DFT results

vdW-DF predicts that Li₂PdAl in F4̄3m has a density of states within about 0.2 eV of the Fermi level of 0.384 states/eV per atom and a mean Fermi velocity of 8.322 10⁵ m/s. DFT-PBE predicts that Sc2AlGaO6 in R3 (+1.2% biaxial strain in the (0001) plane) has a hole mass (harmonic mean over directions) of 1.024 m_e, an energy relative to the unstrained cell of 3.556 meV/atom and a mean in-plane stress, positive in tension of 4.809 GPa. DFT-PBE predicts that La2Ag4CaCd in P4/mmm has a density of states within about 0.2 eV of the Fermi level of 0.802 states/eV per atom, a shear modulus (Hill average) of 13.20 GPa, a Young's modulus (Hill average) of 36.48 GPa, an elastic constant C11 of 70.52 GPa, an elastic constant C12 of 38.22 GPa and an elastic constant C13 of 44.61 GPa. DFT (r2SCAN) gives Si₇Ge₃Sn₄ in R3m (+2% equibiaxial strain in (101̄0)) a density of states within about 0.4 eV of the Fermi level of 0.115 states/eV per atom. DFT-PBEsol predicts that α-iron sesquioxide (collinear AFM, moments changing sign from one (101̄0) plane to the next) has a largest spin moment on one atom of 3.318 μB and an energy relative to the ferromagnetic start of 82.17 meV per Fe atom. In experiments on Fe2O3 (α, corundum, R-3c), the ordered moment is 5 μB (for Fe). PW91 predicts that tetragonal Ruddlesden-Popper Sr₃Hf₂O₇ (+1.6% equibiaxial strain in (001)) has a calculated band gap of 3.48 eV. DFT (LDA) gives a 2D slab of GeSb₂Se₂Te₂ (uniaxial strain of +2.25% parallel to the shortest primitive vector) an energy relative to the unstrained cell of 2.662 meV/atom and a uniaxial stress, positive in tension of 1.893 N/m. PBE0@PBE gives InPS₄ in I4̄ a calculated smallest direct gap of 4.268 eV. As measured, it has a band gap of 3.44 eV. DFT-PBEsol gives Tl₂MnCoBr₆ in P3̄m1 (+1.5% equibiaxial strain in (0001)) a net moment of 0.79 μB/atom. DFT-PBE predicts that ordered Ga₀.₅Al₁.₅O₃ in R3̄ (ε_[112̄0] = -1%, uniaxial) has a volume of 9.0 Å³/atom. DFT (LDA) predicts that GaNbS4 in P-6m2 (remark: doubtful: it includes the strain energy of another functional's geometry) has an energy of formation of -0.69 eV/atom. DFT-PBEsol gives ordered Si₀.₅Sn₀.₂₅Ge₀.₂₅ in P4̄m2 a shear modulus (Hill average) of 45.18 GPa, a Young's modulus (Hill average) of 111.4 GPa, an elastic constant C11 of 134.8 GPa, an elastic constant C12 of 24.99 GPa, an elastic constant C13 of 47.43 GPa and an elastic constant C33 of 115.3 GPa. PET-OMat-S (machine-learned potential) gives FePdB₂ in Amm2 (remark: without LO-TO splitting) a top optical phonon of 722 cm-1. SevenNet-0 (machine-learned potential) predicts that ordered Ta₀.₈Nb₀.₂C in R3̄m has an energy of formation of -0.62 eV/atom. PBE+D3(BJ) predicts that PbSnAs₂ in R3m has a lowest optical phonon at the zone centre (negative if imaginary) of 29.72 cm⁻¹. DFT (r2SCAN) gives Sr2ZrTiO6 in Fm-3m a density of 5.209 g/cm³, a mean distance to the nearest neighbour of 2.146 Å, a lattice constant a of 8.058 Å and a mean distance from the Sr site to its 12 nearest neighbours of 2.850 Å.